Calculations on InVO₄-V (+1.6% biaxial strain in the (001) plane) with r2SCAN yield a theoretical VBM–CBM gap of 2.0 eV.
Calculations on SbAlCl₆ (space group #12) (-0.5% biaxial strain in the (010) plane) with HSE06+D3 yield a theoretical VBM–CBM gap of 4.5 eV.
With GW (G0W0 from PBEsol), we obtain for ordered W₀.₅Mo₀.₅N (space group #187) a theoretical VBM–CBM gap of 0.0 eV.
With HSE06, we obtain for VMn4Mo5 (space group P4/mmm) a theoretical VBM–CBM gap of 0.0 eV.
With HSE06, we obtain for ordered Mg₀.₂Zn₀.₈Se₀.₄Te₀.₆ (space group #160) (-1% uniaxial strain along [11-20]) a theoretical VBM–CBM gap of 1.6 eV.
Calculations on intermetallic Ag₅CoAl₄ (space group #123) with PBEsol+DMFT yield a theoretical VBM–CBM gap of 0.0 eV.
With rev-vdW-DF2, we obtain for LaHBrI (space group #156) (on the lattice of LuHBrI) a theoretical VBM–CBM gap of 2.3 eV.
Calculations on the indium gallium aluminum antimonide InGaAlSb₃ (space group #8) (+3% uniaxial strain along [001], other dimensions held) with WC (remark: doubtful: the result may owe much to the strain of another method's geometry) yield a theoretical VBM–CBM gap of 0.0 eV.
With HSE06, we obtain for In₂AlAsSb₂ (space group #22) a theoretical VBM–CBM gap of 0.0 eV.
With GW (G0W0 from HSE06), we obtain for the silver cadmium aluminum telluride AgCdAlTe₃ (space group #8) a theoretical VBM–CBM gap of 1.6 eV.
Calculations on the yttrium copper tin sulfide YCuSnS₃ (space group #11) with SG4 yield a theoretical VBM–CBM gap of 1.1 eV.
Calculations on Ti₃GeN₂ (space group #194) (-1.5% biaxial strain in the (11-20) plane) with MS0 yield a theoretical VBM–CBM gap of 0.0 eV.
Calculations on HfZrTaO6 (space group I4mm) with r2SCAN yield a theoretical VBM–CBM gap of 0.0 eV.
With B3LYP, we obtain for beta-InSe (space group P63/mmc) (+3.38% shear strain between [11-20] and [1-100]) a theoretical VBM–CBM gap of 1.5 eV. Experimentally, unstrained InSe (P63/mmc) has a band gap of 1.27 eV (300 K, optical absorption).
Calculations on ordered Ba₀.₅Sr₀.₅TlI₃ (space group #146) (+3% uniaxial strain along [0001]) with HSE06 yield a theoretical VBM–CBM gap of 4.2 eV.
With HSE06, we obtain for β-Ga₂Se₃ (+0.5% uniaxial strain along [010]) a theoretical VBM–CBM gap of 2.1 eV. In the lab, unstrained Ga2Se3 (β, Cc) shows a band gap of 1.96 eV (300 K, indirect, electroabsorption).